| Compound | Space group | Case | observed | Functional | Atomic volume [Å³/atom] |
|---|---|---|---|---|---|
| ordered In0.25Ga0.5Al0.25Sb | R3m | - | - | SCAN | 30.4 |
| K2HOCl | P21/m | -1% uniaxial strain along [001] | - | PBEsol+D3 | 19.8 |
| Ta8In | I4/mmm | - | - | PET-OMat-S (machine-learned potential) | 18.7 |
| Al6As5Sb | P-4m2 | - | - | TM | 23.6 |
| ordered Mg0.5Cd0.5GeP1.5As0.5 | P1 | - | - | WC | 22.7 |
| Ti4NbWAl6 | C2/m | - | - | PET-OMat-S (machine-learned potential) | 16.1 |
| LiRuAs | P-62m | - | - | optB88-vdW | 14.6 |
| ordered In0.5Al0.25Ga0.25Se | I-42m | - | - | DFT-r2SCAN | 26.1 |
| TaVWRu | P4mm | - | - | DFT-r2SCAN | 15.1 |
| manganese disilicide (MnSi2) | P4/mmm | - | - | OFR2 | 12.7 |
| Cu2CdSiS2Te2 | C2 | - | - | DFT-r2SCAN | 23.2 |
| Mo3IrRuAl3 | P3m1 | - | - | DFT-PBEsol | 15.4 |
| Na4BaBi2 | R-3m | - | - | SG4 | 32.5 |
| Ti4N5 | I4/m | - | - | GFN1-xTB (tight binding) | 9.4 |
| La2Au4ZnCd3 | C222 | - | - | r2SCAN+D3(BJ)-ATM | 22.5 |
| ScGeSe3 | Cmc21 | +0.5% isotropic strain within the (010) plane | - | rVV10 | 25.0 |
| Sr2MgIn3 | Cm | - | - | DFT-r2SCAN | 30.1 |
| PdNiGe | P4/nmm | - | - | r2SCAN-L | 13.8 |
| ZrTiGe | P4/nmm | - | - | HISS | 17.9 |
| Ag5Au | Pmmm | - | - | MACE-MPA-0 (machine-learned potential) | 18.0 |
| Al2NP | Pmn21 | +1% isotropic strain within the (001) plane | - | DFT-PBEsol | 14.8 |
| NaLi2Ce3S6 | C2/m | - | - | DFT-HSE06 | 23.4 |
| ordered Rb0.5Cs0.5ZnAs0.75P0.25 | Cm | - | - | DFT-PBEsol | 28.2 |
| geikielite (MgTiO3) | R-3 | -4.5% uniaxial strain along [0001] | unstrained MgTiO3 (R-3): volume = 10.25 Å³/atom (diffraction) | vdW-DF-cx | 10.1 |